crystal  space group  system  functional  result  experiment
tetragonal bismuth iron oxide  -  under biaxial strain of -1.6% in the (001) plane  rev-vdW-DF2  ε⊥ (normal to the (001) plane) 1.967 %  -
Ag9InGaBi  P3m1  -  AM05  atomic volume 18.3 Å³ per atom  -
Na6CS  #187  -  MACE-MPA-0 (machine-learned potential)  elastic stiffness constant C44 8.91 GPa  -
MgCdTe2  #156  under biaxial strain of +1.5% in the (0001) plane, other dimensions fixed  DFT-PBEsol  hole eff. mass (directional harmonic avg.) 0.406 m0; E(ε) − E(0) 3.796 meV/atom; mean in-plane stress σ∥ (positive = tensile) 1.256 GPa  -
B2 cobalt monoaluminide  -  -  DFT-PBE  DOS within ~0.2 eV of EF 0.430 states/eV per atom; G_VRH 109.6 GPa; Hill Young's modulus EH 273.3 GPa; elastic stiffness constant C11 280.3 GPa; elastic stiffness constant C12 129.6 GPa; elastic stiffness constant C44 140.9 GPa  Young's modulus = 294 GPa (B2)
NaCl-type cadmium monosulfide  -  under biaxial strain of +4.5% in the (001) plane  WC  atomic volume 20.8 Å³ per atom  unstrained CdS (F-43m): volume = 24.81 Å³/atom (diffraction)
CoRhPt2Cu2  #25  using the CoRhNi2Cu2 cell parameters  DFT-PBE  magnetization M 0.41 μB/atom  -
Be3Cu  C2/m  -1% biaxial strain in the (010) plane  DFT (LDA)  largest Cu–ligand distance in the first coordination shell 2.694 Å; ε⊥ (normal to the (010) plane) 1.349 %  -